Calculated properties

CoCuSi2(010) (space group Pmn21, orthorhombic) (10.4 Å thick) was studied in DFT-PBE, where its surface formation energy equals 1.70 J/m2.
The (11-20) surface of hexagonal diamond Si (space group P63/mmc) (7.6 Å film, hydrogen-capped) was studied in DFT (LDA), where its film thickness t between the outermost non-hydrogen atom centers equals 5.680 Å and its shortest distance between non-H atoms equals 2.331 Å.
ordered PbS0.5Se0.5(010) (space group C2/m, monoclinic) (10.5 Å thick) was studied in DFT-PBE, where its calculated electronic band gap equals 0.00 eV. In experiments on bulk PbS0.5Se0.5 (alloy, Fm-3m), the band gap is 0.33 eV (300 K).
SrGa2H2 (space group P-3m1, trigonal) was studied in WC, where its density of states N(E) averaged over approximately EF ± 0.2 eV equals 0.048 states/eV per atom.